DFT results

With HSE06, we obtain for Cd7Sn (Fm-3m) (on the lattice of Ag7Sn) (remark: without LO-TO splitting) a highest-frequency Γ mode without LO–TO splitting of 199 cm^-1.
Calculations on Cu1 Ge2 P3 (#44) with r2SCAN (remark: without LO-TO splitting) yield a highest-frequency Γ mode without LO–TO splitting of 404 cm^-1.
With PBEsol, we obtain for La1 Si1 Zn1 (#194) (remark: without LO-TO splitting) a highest-frequency Γ mode without LO–TO splitting of 332 cm^-1.
With PET-OMAD-S (machine-learned potential), we obtain for Ru1 V5 (#65) (+1.5% biaxial (100) strain at constant perpendicular cell length) (remark: without LO-TO splitting) a highest-frequency Γ mode without LO–TO splitting of 293 cm^-1.
With r2SCAN, we obtain for GaAlP2 (P-4m2) (remark: without LO-TO splitting) a highest-frequency Γ mode without LO–TO splitting of 461 cm^-1.
Calculations on Fr2 Ga2 O1 P2 (#12) with r2SCAN (remark: without LO-TO splitting) yield a highest-frequency Γ mode without LO–TO splitting of 641 cm^-1.
With r2SCAN, we obtain for Ag1 Ti1 Zr1 (#107) (+2% uniaxial deformation along [100]) (remark: without LO-TO splitting) a highest-frequency Γ mode without LO–TO splitting of 251 cm^-1.
Calculations on Cd2 S2 Te1 Zn1 (#156) with r2SCAN (remark: without LO-TO splitting) yield a highest-frequency Γ mode without LO–TO splitting of 297 cm^-1.
With PBEsol, we obtain for chalcopyrite MgSiP₂ (#122) (external pressure of 1.5 GPa) (remark: without LO-TO splitting) a highest-frequency Γ mode without LO–TO splitting of 492 cm^-1.
With r2SCAN, we obtain for Mg1 O1 (#225) (-0.8% uniaxial deformation along [110]) (remark: without LO-TO splitting) a highest-frequency Γ mode without LO–TO splitting of 411 cm^-1. In experiments on unstrained Mg1 O1 (rocksalt, Fm-3m), the highest zone-centre phonon is 401 cm⁻¹ (powder, IR absorption).
Calculations on BaNa2Mg (Fm-3m) with PET-OMat-S (machine-learned potential) (remark: without LO-TO splitting) yield a highest-frequency Γ mode without LO–TO splitting of 133 cm^-1.
With SevenNet-l3i5 (machine-learned potential), we obtain for ordered In₀.₂Al₀.₈P₀.₆As₀.₄ (#44) ((001) in-plane biaxial strain of -1.2%) (remark: without LO-TO splitting) a highest-frequency Γ mode without LO–TO splitting of 425 cm^-1.